Calculated properties

ZnSe (zinc selenide); B3LYP; frequency of the highest optical mode at Γ with LO–TO splitting: 240 1/cm; zone-center LO phonon frequency: 240 1/cm [experimental value: zone-centre LO phonon = 250 cm⁻¹ (zincblende, 298 K)]
perovskite barium zirconium sulfide (space group Pnma, #62); r²SCANh (remark: of the electrons alone, at long wavelengths); refractive index: 2.75; linear birefringence: 0.0182
beta-SrCN2 (space group R-3m); HSE06; atomic volume: 17.3 A^3/atom [experimental value: volume = 17.12 Å³/atom (293 K, diffraction)]
β-HfB2O5; HSEsol; calculated E_g (direct): 6.40 eV
Pb5Ge3O11 (lead germanate) (space group P3, #143); PBEsol; bulk modulus B: 37 GPa [experimental value: bulk modulus = 39.51 GPa (trigonal, single crystal, 298 K, Hill average of single-crystal constants, adiabatic, ultrasonic pulse)]
bcc barium; BEEF-vdW; atomic volume: 62.4 A^3/atom [experimental value: volume = 62.50 Å³/atom (5 K, diffraction)]
alpha-MoSi2 (space group I4/mmm); LAK; atomic volume: 13.5 A^3/atom [experimental value: volume = 13.42 Å³/atom (diffraction)]
rock-salt PbTe (space group Fm-3m); vdW-DF2; ΔH_f: -0.46 eV atom⁻¹ [experimental value: formation enthalpy = -70.6 kJ/mol (at 298 K)]